According to r²SCAN, Pb4MgS3Se2 in I4mm has a V/N of 26.4 Å³ per atom. According to mBEEF, orthorhombic Br7 Cs1 Lu2 in Cmmm, No. 65 has a V/N of 35.1 Å³ per atom. At the HSE06 level, orthorhombic dibarium stannate in Ama2, No. 40 shows a V/N of 19.4 Å³ per atom. Measurements on Ba2SnO4 (I4/mmm) find a volume of 16.17 Å³/atom (diffraction). At the r²SCAN level, tetragonal Au2 Mg2 Y1 in I4/mmm, No. 139 shows a V/N of 21.3 Å³ per atom. At the PET-OMat-S (machine-learned potential) level, tetragonal Hf5 Rh4 Ti1 in P4/mmm, No. 123 shows a V/N of 17.9 Å³ per atom. At the HSE06 level, orthorhombic Bi1 K1 O5 Sr2 in Immm, No. 71 shows a V/N of 16.9 Å³ per atom. At the r²SCAN level, tetragonal Ca1 La2 N4 Th1 in I4/mmm, No. 139 shows a V/N of 17.8 Å³ per atom. According to r²SCAN, monoclinic Ba2 Cr2 Cu2 S5 Te1 in Pm, No. 6 has a V/N of 22.2 Å³ per atom.